Calculated properties

formula  symmetry  system  functional  calculated band gap [eV]  measured
Ni3 Rh2  -  (0001)-oriented slab, about 10 Å thick ({111} on the underlying cubic axes)  PBEsol  0.00  -
Pd3 V2  I4/mmm  (110) surface plane, 3.8 Å film  PBEsol  0.00  -
Co2 La3 N3 Si2  I4/mmm  (100) surface plane, 3.8 Å film  HSE06  0.00  -
Al1 Ni4 Zn1 Zr2  P-3m1  (10-10) surface plane, 7.0 Å film  LDA  0.00  -
Ti3Mo2  -  (0001) film, about 9 Å thick ({111} on the underlying cubic axes), with Nb for the outermost Ti  WC  0.00  -
PdAu3In2  C2/m  (100) surface, 5.9 Å film  LDA  0.00  -
BaAg3Sn  I4mm  (100) surface, 9.9 Å film  HSE06  0.00  -
Ca8 Mg2 Rh1  -  (001)-oriented slab, about 13 Å thick (on the ordered crystal's own axes)  r2SCAN  0.00  -
Cu1 Rh3 Ti2  P-3m1  (10-10) surface plane, 11.1 Å film  HISS  0.00  -
N1 Ti1 Zr1  C2/m  -  HSE06  0.00  -
Ca2 Hg1 I4  R-3m  two-dimensional (2D) nanosheet, 2 layers  HISS+SOC  4.13  -
alpha-PbO2-type magnesium difluoride  -  (010) surface plane, 5.6 Å film  sX-LDA  8.71  bulk MgF2 (P42/mnm): optical gap = 11.8 eV (single crystal, approximate one-photon absorption edge)
Ca1 Pb2 Te3  Immm  (010) surface plane, 12.8 Å film  HSE06  1.86  -
Pb2 S1 Sn1 Te2  P3m1  (11-20) surface plane, 11.0 Å film  HISS  1.16  -
yttrium disulfide  P2_1/c  (001) surface plane, 11.6 Å film  PBEsol  1.40  -
Sc6 Te2 Zn1  P-62m  (10-10) surface plane, 20.0 Å film  r2SCAN+SOC  0.00  -
Ni1 Sc3 Zn2  Cmmm  (100) surface plane, 11.6 Å film  PBEsol  0.00  -
As4 S1 Sc5  Immm  -  r2SCAN  0.00  -
rubidium trichlorostannate  P2_1/m  (100) surface plane, 22.0 Å film  HSE06  4.05  -
dibismuth tritelluride  R3m  two-dimensional (2D) nanosheet, 3 layers  GW (G0W0@r2SCAN)  0.91  Bi2Te3 (rhombohedral tetradymite, R-3m): band gap = 0.14 eV (film, 10 layers, 300 K, ARPES)
Mo1 Nb1 W4  Amm2  (010) surface plane, 9.5 Å film  PBEsol  0.00  -
B1 Pd6 Zn2  -  (111)-oriented slab, about 9 Å thick (on the ordered crystal's own axes), with Pt for the outermost Pd  PBEsol  0.00  -
Ir2 Rh1  I4/mmm  (100) surface plane, 6.7 Å film  PBEsol  0.00  -
Hf1 In2 Pd4 Zr1  P-6m2  -  HSE06  0.00  -
Ba1 Ca1 Co1 O6 W1  F-43m  -  HSE03  0.00  -
Al2 C2 V3 W1  P3m1  (11-20) surface plane, 5.8 Å film  r2SCAN  0.00  -
As1 Au1 Te1  -  (010)-oriented slab, about 8 Å thick (on the ordered crystal's own axes)  HSE03  0.00  -
Ge1 Si1 Sn3  Imma  -  HSE06  0.00  -
I1 La1 Pt1  P-3m1  two-dimensional (2D) nanosheet, 1 layer  r2SCAN+D3(BJ)  1.41  -
Cu1 Ru6 Ta5  Immm  (001) surface plane, 6.6 Å film  r2SCAN+D3(BJ)+SOC  0.00  -
Ni2 Ru5  R-3m  (11-20) surface plane, 4.0 Å film  HSE03  0.00  -
Al4 Co2 Ir1  R-3m  -  HSE06  0.00  -